DFT results

| Compound | Space group | experiment | Functional | Remark | net magnetic moment μ [Bohr magnetons per atom] |
|---|---|---|---|---|---|
| BaSrNb2O6 | P4/mmm, no. 123 | - | r2SCAN | - | 0.00 |
| Y6Ni2Rh | Immm, no. 71 | - | r2SCAN | - | 0.00 |
| Ga2MoO6 | P4_2/mnm, no. 136 | - | HSE06 | - | 0.00 |
| CuNbO3 | C2/m, no. 12 | - | HSE06 | - | 0.00 |
| Bi2WO6 | Aea2 | - | HSEsol | - | 0.00 |
| K4ZnW3O12 | P-1 | - | r2SCAN | - | 0.00 |
| Pu2ZnGa3 | P6/mmm, no. 191 | - | r2SCAN | - | 1.95 |
| Tb3OsCl3 | P21/m | - | r2SCAN+rVV10 | 4f moments left out | 0.00 |
| BiS2 | C2/m, no. 12 | - | r2SCAN+D4 | - | 0.00 |
| Pr2Ga | Pnma, no. 62 | - | rev-vdW-DF2 | 4f moments left out | 0.00 |
| Ca2Pd3O8 | C2/m, no. 12 | - | r2SCAN | - | 0.00 |
| AgZn2AlO4 | I-42m, no. 121 | - | r2SCAN | - | 0.00 |
| SrIrAs | P2_13, no. 198 | - | r2SCAN+rVV10 | - | 0.00 |
| CsPO3 | P2_1/c, no. 14 | - | r2SCAN+rVV10 | - | 0.00 |
| Hf3GeO8 | P-43m, no. 215 | - | r2SCAN+rVV10 | - | 0.00 |
| BiSb2Te3 | P-3m1 | - | rev-vdW-DF2 | - | 0.00 |
| In2BiSe | I4_1/amd, no. 141 | - | r2SCAN+rVV10 | - | 0.00 |
| Y3Mg2Ru | Cmmm, no. 65 | - | optB86b-vdW | - | 0.00 |
| K3GaF6 | Fm-3m, no. 225 | - | r2SCAN | - | 0.00 |
| DyAlO3 | Pnma | - | r2SCAN+rVV10 | 4f moments left out | 0.00 |
| CaTiSiO5 | C2/c, no. 15 | - | PBE0 | - | 0.00 |
| double perovskite Ba2MnReO6 | - | saturation moment per atom 0.391 μB | r2SCAN | - | 0.40 |
| LiLaNi | Cmcm, no. 63 | - | r2SCAN | - | 0.00 |
| Pt5ZnGa2 | Cmmm, no. 65 | - | r2SCAN | - | 0.00 |